{"formula": "ordered GaTe0.5Se0.5", "sg": "#187", "xc": "optB86b-vdW", "remark": "doubtful: it includes the strain energy of another functional's geometry", "formation enthalpy [eV atom⁻¹]": -0.41}
{"formula": "TaSiGe2", "sg": "#156", "xc": "GGA-PBE", "mean atomic volume [Å³/atom]": 23.5}
{"formula": "Ge2BiSb3Te8", "sg": "#6", "xc": "r²SCAN", "formation enthalpy [eV atom⁻¹]": 0.03}
{"formula": "CdHgSSe", "sg": "P3m1", "case": "-1.5% uniaxial strain along [11-20]", "xc": "GGA-PBE", "remark": "without LO-TO splitting", "top zone-centre optical mode [cm^-1]": 234}
{"formula": "ordered LiCl0.8Br0.2", "sg": "#71", "xc": "GGA-PBEsol", "maximum distance from Br to its first-shell neighbors [Å]": 2.663}
{"formula": "marcasite FeS2", "sg": "Pnnm", "case": "+2% biaxial strain in the (001) plane", "measured": "unstrained FeS2 (Pnnm): volume 13.61 Å³/atom (diffraction)", "xc": "LDA", "mean atomic volume [Å³/atom]": 13.2}
{"formula": "Bi2Sb4Se3Te6", "case": "two-dimensional (2D) nanosheet, under an in-plane biaxial strain of +2%", "xc": "GGA-PBE", "ionization energy [eV]": 5.24}
{"formula": "Cu2ZnTiS4", "sg": "#121", "xc": "optB88-vdW", "remark": "doubtful: it includes the strain energy of another functional's geometry", "formation enthalpy [eV atom⁻¹]": -0.91}
{"formula": "Mn2P2S3Se3", "sg": "#146", "case": "+0.5% (0001) biaxial strain", "xc": "r2SCAN+rVV10", "net magnetization [μB per atom]": 0.00}
{"formula": "Li2Ga5", "sg": "#127", "xc": "MS2", "remark": "doubtful: the k-mesh, or the interpolation on it, may be too coarse", "mean density of states in a window of roughly ±0.4 eV centred on EF [states/eV per atom]": 0.319}
{"formula": "FeNiB2", "sg": "#38", "case": "+2.4% (001) biaxial strain", "xc": "GGA-PBE", "net magnetization [μB per atom]": 0.30}
{"formula": "Sn2Ge2SeS2Te", "sg": "#6", "case": "+0.8% uniaxial strain parallel to [001]", "xc": "rev-vdW-DF2", "mean atomic volume [Å³/atom]": 26.0}
{"formula": "LiZnN", "sg": "#216", "case": "-0.8% (110) biaxial strain", "measured": "unstrained LiZnN (F-43m): band gap 1.91 eV (at an unstated temperature)", "xc": "HSE06@PBE", "calculated minimum direct band gap [eV]": 1.974}
{"formula": "CdCl2-type CoCl2", "case": "+1.6% uniaxial strain parallel to [11-20]", "measured": "unstrained CoCl2 (R-3m): optical gap 3.35 eV (single crystal, charge-transfer absorption edge)", "xc": "B3LYP", "calculated energy band gap [eV]": 3.95}
{"formula": "CdZn4SSe4", "sg": "#44", "case": "strained +1.2% in shear between [001] and [100]", "xc": "Stillinger-Weber (force field)", "energy relative to the unstrained structure [meV atom⁻¹]": 0.366, "shear component of the stress tensor [GPa]": 0.432}
{"formula": "LiAgCl2", "sg": "#156", "xc": "GGA-PBE", "Hill shear modulus [GPa]": 5.64, "aggregate Young's modulus Y (VRH) [GPa]": 15.69, "elastic tensor component C11 [GPa]": 28.30, "elastic tensor component C12 [GPa]": 18.97, "elastic tensor component C13 [GPa]": 21.21}
{"formula": "GaAsP2Se6", "sg": "#146", "xc": "r2SCAN+rVV10", "calculated minimum direct band gap [eV]": 1.050}
{"formula": "ordered W0.5Mo0.5S2", "sg": "#187", "case": "+3% (0001) biaxial strain", "measured": "unstrained W0.5Mo0.5S2 (alloy, P63/mmc): smallest direct gap 1.92 eV (80 K, reflectance)", "xc": "PBE0@PBE", "calculated minimum direct band gap [eV]": 2.395}
{"formula": "PtPdBr8", "sg": "Imm2", "xc": "GGA-PBE", "theoretical density [g cm⁻³]": 5.470, "nearest-neighbor distance averaged over all atoms [Å]": 2.486, "cell length a [Å]": 8.256, "cell parameter along the b axis [Å]": 8.612, "cell length c [Å]": 8.034, "average distance from the Br site to its first coordination shell [Å]": 2.553}
{"formula": "wurtzite AlN", "sg": "#186", "case": "+0.8% (11-20) biaxial strain", "measured": "AlN (F-43m): highest zone-centre phonon 646 cm⁻¹ (film, infrared spectroscopic ellipsometry)", "xc": "GGA-PBEsol", "remark": "without LO-TO splitting", "top zone-centre optical mode [cm^-1]": 705}
{"formula": "CdZn2O3", "sg": "#156", "xc": "LDA", "Hill shear modulus [GPa]": 29.31, "aggregate Young's modulus Y (VRH) [GPa]": 82.19, "elastic tensor component C11 [GPa]": 182.9, "elastic tensor component C12 [GPa]": 109.1, "elastic tensor component C13 [GPa]": 110.4, "elastic tensor component C33 [GPa]": 249.1}
{"formula": "Zn2SnGeO6", "sg": "#146", "case": "+1.5% (0001) biaxial strain", "xc": "GGA-PBEsol", "calculated minimum direct band gap [eV]": 1.804}
{"formula": "PbBi", "sg": "C2/m", "xc": "GGA-PBE", "mean atomic volume [Å³/atom]": 35.0}
{"formula": "SnSi3CGe3", "sg": "#25", "case": "-1.2% (001) biaxial strain", "xc": "PET-OMAD-S (machine-learned potential)", "energy relative to the unstrained structure [meV atom⁻¹]": 2.452, "average in-plane stress (tensile positive) [GPa]": -1.724}
{"formula": "InB3N4", "sg": "#160", "case": "3 GPa", "xc": "MACE-MPA-0 (machine-learned potential)", "mean atomic volume [Å³/atom]": 8.0}
{"formula": "PdAgSn8", "sg": "#21", "xc": "PET-OMat-S (machine-learned potential)", "remark": "without LO-TO splitting", "top zone-centre optical mode [cm^-1]": 145}
{"formula": "SnZr2O6", "sg": "#5", "xc": "rigid-ion Morse (force field)", "remark": "doubtful", "mean atomic volume [Å³/atom]": 26.5}
{"formula": "HgZn3Se2Te2", "sg": "#25", "case": "+0.5% uniaxial strain parallel to [100]", "xc": "GGA-PBEsol", "calculated energy band gap [eV]": 0.28}
{"formula": "YCd", "sg": "#221", "case": "lattice fixed to that of YZn", "xc": "GGA-PBEsol", "remark": "without LO-TO splitting", "top zone-centre optical mode [cm^-1]": 166}
{"formula": "Li6PBi", "sg": "#187", "case": "+0.75% (0001) biaxial strain", "xc": "GGA-PBE", "energy relative to the unstrained structure [meV atom⁻¹]": 0.551, "average in-plane stress (tensile positive) [GPa]": 0.684}
{"formula": "ordered Si0.5Ge0.5", "sg": "#146", "xc": "GFN1-xTB (tight binding)", "mean atomic volume [Å³/atom]": 23.1}
{"formula": "RuWC2", "sg": "#156", "xc": "PET-MAD-S 1.6 (machine-learned potential)", "remark": "without LO-TO splitting", "top zone-centre optical mode [cm^-1]": 693}